Calculated properties

Within GGA-PBEsol, a (11-20) slab of CdZnSSe (space group P3m1, No. 156) (4.1 Å film) is found to have an electron affinity χ of 3.65 eV.
The (100) surface of rutile GeO2 (space group P42/mnm) (4.5 Å film) was studied in WC (remark: doubtful: it includes the strain energy of another functional's geometry), where its specific surface energy equals 0.97 J m-2.
Within GGA-PBEsol, Lu<sub>2</sub>Pd<sub>2</sub>Pb (space group P4/mbm, No. 127) is found to have a heat of formation of -0.82 eV per atom.
Within GGA-PBEsol, C40 TaSi2 (space group P6422) is found to have a density of states within about 0.2 eV of the Fermi energy of 0.369 states/eV per atom.
Ti<sub>5</sub>TaAl<sub>2</sub>C<sub>4</sub> (space group P3m1, No. 156) was studied in rev-vdW-DF2, where its density of states within about 0.4 eV of the Fermi energy equals 0.321 states/eV per atom.
The neutral V<sub>Cs</sub> defect in CsKMnH<sub>6</sub> (space group F-43m, No. 216) (36-atom cell) was studied in HSE, where its theoretical maximum gap around the Fermi energy equals 4.145 eV, its theoretical HOMO-LUMO energy gap ΔE<sub>HL</sub> equals 0.000 eV, its net spin magnetic moment per cell equals 13 μB and its largest single-site spin moment (m<sub>max</sub>) equals 3.215 μB.
Within GGA-PBE, a (10-11) slab of hexagonal close-packed Os (12.5 Å film) is found to have a specific surface energy of 3.50 J m-2.
The Cl<sub>Te</sub> defect (site 3 of 3) in SbTe (space group P-3m1, No. 164) (1 in 18) was studied in r2SCAN+D3(BJ) (remark: doubtful), where its theoretical HOMO-LUMO energy gap ΔE<sub>HL</sub> equals 0.000 eV.
Within SevenNet-0 (machine-learned potential), Mn2Fe3 (space group C2/m) is found to have an arithmetic mean of the Voigt and Reuss shear moduli of 93.67 GPa, a Hill Young's modulus E<sub>H</sub> of 252.6 GPa, a Voigt-Reuss-Hill Poisson ratio ν<sub>VRH</sub> of 0.348, a speed of sound (longitudinal, polycrystalline) of 6.795 km s⁻¹, a v<sub>t</sub> (polycrystal) of 3.280 km s⁻¹ and a Debye characteristic temperature from elastic data of 500.0 K.
LaYAl<sub>2</sub>O<sub>6</sub> (space group R32, No. 155) was studied in GGA-PBEsol, where its m<sub>e</sub>* equals 1.30 mₑ.
A (11-20) slab of InAlPAs (space group R3m, No. 160) (6.1 Å film) was studied in DFT-LDA (remark: doubtful: it includes the strain energy of another functional's geometry), where its specific surface energy equals 0.85 J m-2.
A (11-20) slab of In<sub>2</sub>GaAl<sub>2</sub>As<sub>5</sub> (space group R3m, No. 160) (8.3 Å film) was studied in DFT-LDA (remark: doubtful: it includes the strain energy of another functional's geometry), where its specific surface energy equals 0.71 J m-2.
Within MACE-MPA-0 (machine-learned potential), the neutral V<sub>Sc</sub> defect in AgScS<sub>2</sub> (space group R3m, No. 160) (28-atom cell, from the pure elements) is found to have a formation enthalpy of 6.80 eV.
Within GGA-PBEsol, a (100) slab of AgPt<sub>3</sub>Au<sub>2</sub> (space group C2, No. 5) (4.6 Å film) is found to have a specific surface energy of 1.34 J m-2.
Within GGA-PBE, a (11-20) slab of PtCoSi<sub>4</sub> (space group R-3m, No. 166) (7.7 Å film) is found to have a density of states within about 0.2 eV of the Fermi energy of 0.434 states/eV per atom.
Within GGA-PBEsol, the O<sub>Cl</sub> defect in Ba<sub>2</sub>F<sub>2</sub>BrCl (space group P4mm, No. 99) (1 in 4) is found to have a lattice parameter a of 4.330 Å, a cell parameter along the c axis of 7.499 Å, a mean dopant–neighbour distance over the 9 closest atoms of 3.072 Å and a change in cell volume per atom of -0.767 %.
A (010) slab of InSn (space group C2/m, No. 12) (4.9 Å film) was studied in GGA-PBEsol, where its specific surface energy equals 0.49 J m-2.
A (100) slab of MoWSi<sub>4</sub> (space group Cmmm, No. 65) (6.8 Å film) was studied in DFT-LDA (remark: doubtful: it includes the strain energy of another functional's geometry), where its specific surface energy equals 2.54 J m-2.
The Al<sub>Ge</sub> defect in Ge<sub>2</sub>SiC (space group P-4m2, No. 115) (1 in 16) was studied in GGA-PBEsol, where its density of states within about 0.4 eV of the Fermi energy equals 0.138 states/eV per atom.
The neutral V<sub>Se</sub> defect (4-fold site) in Bi<sub>2</sub>Se<sub>3</sub>O<sub>10</sub> (space group C2/c, No. 15) (30-atom cell, from the pure elements) was studied in SevenNet-0 (machine-learned potential), where its formation enthalpy equals 4.67 eV.
Experimentally, MnPdGe (P-62m) has a volume of 15.17 Å³/atom (diffraction). MnPdGe (space group P-62m, No. 189) was studied in DFT-LDA, where its volume equals 13.7 Å³/atom.
AgCuSn (space group I4/mmm, No. 139) was studied in r²SCAN, where its volume equals 18.4 Å³/atom.
In the lab, SiO2 (amorphous) shows a mean surface energy of 0.259 J/m² (296 K, surface in air, HF solution calorimetry). A (110) slab of stishovite (SiO<sub>2</sub>) (12.0 Å film) was studied in PW91 (remark: doubtful: it includes the strain energy of another functional's geometry), where its specific surface energy equals 1.04 J m-2.
A (11-20) slab of Zn<sub>2</sub>SSe (space group R3m, No. 160) (4.0 Å film) was studied in HSE06@PBE, where its theoretical band-gap energy equals 3.65 eV.